DFT results

formula & space group & case & experimental value & functional & remark & result \\
\hline
digallium pentatelluride & Cmc2$_1$, No. 36 & +0.8% uniaxial strain along [100] & Ga2Te5 (I4/m): smallest direct gap = 1.36 eV (film, optical absorption corrected for scattering) & r2SCANh & - & computed direct band gap 1.414 eV \\
Nb$_2$Co$_4$Si$_3$ & P-3m1, No. 164 & - & - & RPA@PBEsol & doubtful: it includes the strain energy of another functional's geometry & formation energy from the elements -0.14 eV per atom \\
Co3CuAl4 & Pmmm & - & - & PBEsol+SOC & - & magnetic moment per atom 0.10 μB/atom \\
ZnRhSi$_2$ & P4/nmm, No. 129 & - & - & GGA-PBEsol & - & electronic density of states near the Fermi level (within about 0.2 eV) 0.301 states/eV per atom; G$_H$ 37.01 GPa; Hill-averaged Young's modulus 102.2 GPa; C$_{11}$ 177.5 GPa; C$_{12}$ 135.6 GPa; C$_{13}$ 89.78 GPa \\